Computed values

According to DFT-PBEsol, CuAu-ordered Ga2SbAs has a lowest optical phonon at the zone centre (negative if imaginary) of 58.56 cm⁻¹.
According to BLYP, HfMoN2 (space group P-6m2) (-0.75% biaxial strain parallel to (0001)) has a density of states within about 0.2 eV of the Fermi level of 0.614 states/eV per atom and a mean Fermi velocity of 2.650 10⁵ m/s.
At the hybrid DFT (HSE06) level, WMoS2Se2 (space group P-6m2) (-3% biaxial strain parallel to (0001)) shows a computed smallest direct gap of 1.435 eV. Measurements on WMoS2Se2 (alloy, P63/mmc) find an optical gap of 1.74 eV (nanostructure, UV-Vis absorbance).
According to DFT (r2SCAN), CaZn5O6 (space group P3m1) has a computed band gap of 1.3 eV.
According to GFN1-xTB (tight binding), W3MoS3Se5 (space group P3m1) (-3.6% biaxial strain parallel to (0001)) (remark: doubtful) has a hole mass (harmonic mean over directions) of 1.294 m_e.
At the DFT-PBEsol level, Rh3Pb2S2 (space group R-3m) shows a volume of 19 Å³ per atom.
According to DFT-PBE, Co3Al4 (space group C2/m) has a volume of 14 Å³ per atom.
At the PET-OMat-S (machine-learned potential) level, In4Ga3P7 (space group R3m) shows a shear modulus (Hill average) of 35.93 GPa, a Young's modulus (Hill average) of 90.84 GPa, an elastic constant C11 of 116.2 GPa, an elastic constant C12 of 39.51 GPa, an elastic constant C13 of 33.34 GPa and an elastic constant C33 of 133.7 GPa.
According to SevenNet-l3i5 (machine-learned potential), chromium nitride (space group I4/mmm) has a volume of 9 Å³ per atom. Experiment gives CrN (Fm-3m) a volume of 8.92 Å³/atom (diffraction).
At the DFT-PBE level, beta-silicon nitride (under uniaxial strain of +1.6% in the [0001] direction) shows a mean electron effective mass of 0.50 electron masses. As measured, Si3N4 (amorphous) has an electron mass of 0.5 m_e (film, approximate value).
At the DFT-PBE level, cubic cesium lead bromide (space group Pm-3m) (+1.8% [110]/[001] shear strain) shows a computed band gap of 1.7 eV.
According to hybrid DFT (HSE06), K2As2SnS6 (space group P-3) (keeping the Tl2As2SnS6 lattice) has a computed band gap of 1.8 eV. Measurements on K2As2SnS6 (P-3) find an optical gap of 1.89 eV (at an unstated temperature, by diffuse reflectance, on a powder).
At the DFT-PBE level, Ag2Pb3 (space group P-3m1) shows a density of 10.01 g/cm³, a mean distance to the nearest neighbour of 3.072 Å, a lattice constant a of 4.987 Å, a lattice constant c of 6.448 Å and a mean distance from the Pb site to its first shell of neighbours of 3.316 Å.
According to RPBE, In4PAsSb2 (space group P3m1) (-1.5% biaxial strain parallel to (0001)) has an energy relative to the unstrained cell of 4.188 meV/atom and a mean in-plane stress, positive in tension of -1.361 GPa.
At the PBE+D3(BJ) level, AuIn (space group P4/mmm) shows a density of states within about 0.2 eV of the Fermi level of 0.264 states/eV per atom and a mean Fermi velocity of 13.14 10⁵ m/s.
According to rigid-ion Morse (force field), Ruddlesden-Popper Sr2TiO4 (space group I4/mmm) (-1% uniaxial strain along [100]) has an energy relative to the unstrained cell of 0.623 meV/atom and a uniaxial stress, positive in tension of -1.460 GPa.
At the DFT-PBEsol level, scandium aluminate (space group Cm) (under uniaxial strain of -2.4% in the [001] direction) shows a lattice constant a of 12.70 Å, a lattice constant b of 3.109 Å, a lattice constant c of 5.772 Å, a density of 3.626 g/cm³, a mean distance to the nearest neighbour of 1.858 Å and a shortest distance from O to its first shell of neighbours of 1.779 Å. In experiments on unstrained ScAlO3 (perovskite, Pnma), the density is 4.28 g/cm³.
At the HSE06@PBE level, NaCl-type barium selenide shows a computed band gap of 2.7 eV. When it is measured, the band gap is 3.6 eV.
At the hybrid DFT (HSE06) level, a freestanding sheet of In2SbCl (remark: doubtful) shows an ionization potential of 5.2 eV.
At the vdW-DF-cx level, AuCuSn8 (space group C222) (+1.6% uniaxial deformation along [010], cell otherwise fixed) (remark: doubtful) shows a density of states within about 0.2 eV of the Fermi level of 0.475 states/eV per atom.
At the PET-OMAD-S+D3(BJ) (machine-learned potential) level, GaB7N8 (space group Imm2) (under 1.5 GPa) shows a volume of 9 Å³ per atom.
According to PBE+U, CsNa7Fe2O6 (space group C2/m) has a volume of 17 Å³ per atom.
According to TPSS, VWN2 (space group Pmm2) (+1.6% biaxial strain parallel to (001)) has a computed band gap of 0.0 eV.
At the MACE-MPA-0 (machine-learned potential) level, AlB5N6 (space group Cm) (+1.6% biaxial strain parallel to (001)) shows an energy relative to the unstrained cell of 8.070 meV/atom and a mean in-plane stress, positive in tension of 11.77 GPa.
At the SevenNet-l3i5 (machine-learned potential) level, rutile vanadium dioxide (space group P42/mnm) (remark: doubtful: it relaxed to a cell whose proportions differ from the given one's by over 8%) shows a shear modulus (Hill average) of 87.26 GPa, a Young's modulus (Hill average) of 232.6 GPa, an energy relative to the I4/mmm structure of -130.3 meV/atom, a Poisson's ratio (Hill average) of 0.333, a longitudinal speed of sound in a polycrystal of 8.846 km/s and a transverse speed of sound in a polycrystal of 4.427 km/s.
According to DFT-PBEsol, FeCrSi2 (space group P21) (+3% uniaxial strain along [100]) has a net magnetic moment of 0.0 μB per atom.
According to DFT-PBE, CoIr2PdSi4 (space group Pm) (under 12 GPa) has a lattice constant a of 5.369 Å, a lattice constant b of 3.229 Å, a lattice constant c of 6.110 Å, a density of 10.38 g/cm³, a mean distance to the nearest neighbour of 2.339 Å and a mean distance from the Pd site to its 6 nearest neighbours of 2.461 Å.
According to DFT-PBE, In6PAs2Sb3 (space group P3m1) has a formation energy of -0.1 eV per atom.
According to DFT-PBE, zinc blende aluminum nitride has a static dielectric constant of 9. In experiments on AlN (F-43m), the static permittivity is 8.07 (film, from the ellipsometric dielectric function).
According to DFT (LDA), SnCdS2 (space group P4mm) (under 1.5 GPa) has a volume of 21 Å³ per atom.
At the MACE-MPA-0 (machine-learned potential) level, a sheet of PbO (-0.5% biaxial strain in its plane) shows an energy relative to the unstrained cell of 0.354 meV/atom and a mean in-plane stress, positive in tension of -0.284 N/m.
According to HSE06@PBE, calcite (calcium carbonate) has a computed smallest direct gap of 7.414 eV.